First-principles data

Task: estimate the r2SCAN result for L10 NiFe (space group P4/mmm) (+2.25% shear strain between [001] and [110]).
Answer: net magnetization 1.76 μB per atom
When unstrained Fe0.5Ni0.5 (alloy, Fm-3m) is measured, the saturation moment per atom is 1.65 μB (magnetisation).

Q: What does PET-OMat-S (machine-learned potential) give for AgZn5 (space group Cmmm)?
A: The lowest ω_opt(Γ) (< 0 if imaginary) is 66.13 1/cm.

Task: estimate the PBEsol result for Mn3CoIn4 (space group P4/mmm).
Answer: net magnetization 1.04 μB per atom

Task: estimate the r2SCAN result for Hf12Te3S (space group P1) (biaxially strained by +1.2% in the (001) plane).
Answer: calculated band gap Eg 0.00 eV

Task: estimate the HSE06 result for ZnMgSe2 (space group Pmc2_1).
Answer: volume per atom 24.7 Å³ per atom

Q: What does HSE12 give for Cu2CdGeS2Se2 (space group C2)?
A: The calculated minimum direct energy gap is 1.652 eV.

Q: What does MACE-MPA-0 (machine-learned potential) give for Sb3AuO6 (space group P2/m)?
A: The formation enthalpy is -1.09 eV atom⁻¹.

Q: What does LDA give for PdCo3SiGe3 (space group Cm) (biaxially strained by -2.4% in the (100) plane)?
A: The DOS near EF (about ±0.2 eV) is 0.514 states/eV per atom.